Task: estimate the GLLB-SC result for CsCl-type CsBr (Pm-3m).
Answer: effective mass of electrons 0.35 m_e

Task: estimate the DFT (PBEsol) result for cubic uranium arsenide UAs (Fm-3m).
Answer: density of electronic states g(E) within roughly 0.2 eV on either side of the Fermi level 2.972 states/eV per atom, ⟨vF⟩ 1.223 10⁵ m/s, spin polarisation in the vicinity of the Fermi level 71.11 %, Hill-averaged shear modulus GH 36.74 GPa, Hill Young's modulus EH 98.04 GPa and second-order elastic constant C11 281.0 GPa

Q: What does DFT (PBEsol) give for tetragonal Ga2NiCo2AuFe2 (P-4m2)?
A: The mean atomic volume is 12.2 Å³ per atom.

Task: estimate the HSE06 hybrid DFT result for kesterite Cu2CdGeSe4.
Answer: computed E_gap 1.07 eV
Measurements on Cu2CdGeSe4 (α, stannite type, I-42m) find a band gap of 1.29 eV.

Q: What does PET-OMat-S (machine-learned potential) give for cubic terbium platinum arsenide TbPtAs (F-43m)?
A: The polycrystalline P-wave velocity is 3.797 km s⁻¹, the speed of sound (shear waves, polycrystal) is 1.886 km s⁻¹ and the ΘD (elastic) is 224.0 K.

Task: estimate the HSE06 hybrid DFT result for TaNbNiAl (F-43m).
Answer: density of electronic states g(E) within roughly 0.2 eV on either side of the Fermi level 1.182 states/eV per atom and ⟨vF⟩ 2.727 10⁵ m/s

Q: What does SCAN+rVV10 give for trigonal In3Ga3As4Sb2 (P3m1)?
A: The mean atomic volume is 27.2 Å³ per atom.

Q: What does DFT (PBEsol) give for tetragonal UPd2Ga2 intermetallic (I4/mmm)?
A: The magnetic moment per atom is 0.00 Bohr magnetons per atom.

Task: estimate the PET-MAD-S 1.6 (machine-learned potential) result for hexagonal scandium palladium germanide ScPd6Ge2 (P-62m) (at the lattice parameters of ScPd6Sn2).
Answer: second-order elastic constant C11 118.2 GPa, second-order elastic constant C12 123.5 GPa, second-order elastic constant C13 73.35 GPa, second-order elastic constant C33 89.68 GPa and second-order elastic constant C44 30.31 GPa

Q: What does r²SCAN+D3(BJ) give for F (Fmmm) (at 6 GPa)?
A: The computed Eg^dir is 2.319 eV.

Task: estimate the DFT (PBEsol) result for triclinic vanadium oxide V9O17 (P-1).
Answer: mean atomic volume 9.7 Å³ per atom
In the lab, it shows a volume of 9.96 Å³/atom (diffraction).

Q: What does HSE06 hybrid DFT give for rhombohedral titanium zirconium chromium nitride TiZr2CrN4 (R3m)?
A: The mean atomic volume is 10.5 Å³ per atom.

Task: estimate the PBEsol+DMFT result for tetragonal CoAg2Cu2 intermetallic (I4/mmm) (biaxially strained by +2% in the (001) plane, cell otherwise fixed).
Answer: highest long-lived on-site d-electron moment in the paramagnetic (PM) phase 1.462 μ_B, max. instantaneous d moment 1.778 μ_B and quasiparticle mass enhancement 5.391

Q: What does SCAN+rVV10 give for tetragonal La2HoO4Cl (P4/mmm)?
A: The magnetic moment per atom is 0.50 Bohr magnetons per atom.

Q: What does GLLB-SC give for orthorhombic sodium sulfide NaS (Cmce) (under +2.25% shear between [100] and [010])?
A: The effective mass of electrons is 0.83 m_e.

Q: What does DFT (PBEsol) give for hexagonal barium arsenide Ba5As3 (P63/mcm) (biaxially strained by +1.5% in the (0001) plane)?
A: The mean atomic volume is 36.9 Å³ per atom.

Task: estimate the HSE06 hybrid DFT result for hexagonal Ni3Fe intermetallic (P63/mmc).
Answer: magnetic moment per atom 1.50 Bohr magnetons per atom
Experiment gives Fe0.25Ni0.75 (Pm-3m) a saturation moment per atom of 1.22 μB (single crystal, 300 K, atomically ordered, volume magnetization).

Task: estimate the HSE06 hybrid DFT result for tetragonal cadmium copper iodide CdCu2I4 (I-42m).
Answer: computed E_gap 2.66 eV

Q: What does r2SCAN meta-GGA give for hexagonal RhCo7 intermetallic (P-6m2) (biaxially strained by -2.4% in the (11-20) plane)?
A: The mean atomic volume is 11.1 Å³ per atom.

Task: estimate the LAK result for V3PbC (Cmcm) (at 16 GPa).
Answer: density of electronic states g(E) within roughly 0.2 eV on either side of the Fermi level 0.549 states/eV per atom

Task: estimate the HLE17 result for Ni2SiO4 (Fd-3m) (at 20 GPa).
Answer: largest single-site spin moment (m_max) 1.587 μ_B
In experiments on Ni2SiO4 (Pnma) at ambient pressure, the ordered moment is 2.03 μB (for Ni, 2 K, neutron powder diffraction).

Q: What does BEEF-vdW give for monoclinic MoW3Rh8 intermetallic (Cm) (chemically ordered, Imm2) (remark: doubtful: it includes the strain energy of another functional's geometry)?
A: The ΔE vs. Cm order is 0.103 meV/atom.

Task: estimate the r2SCAN meta-GGA result for orthorhombic HgCu2SiS4 (Pmn21).
Answer: ΔHf -0.50 eV/atom

Task: estimate the r2SCAN meta-GGA result for rhombohedral IrRh2CoAl4 intermetallic (R-3m).
Answer: density of electronic states g(E) within roughly 0.2 eV on either side of the Fermi level 0.363 states/eV per atom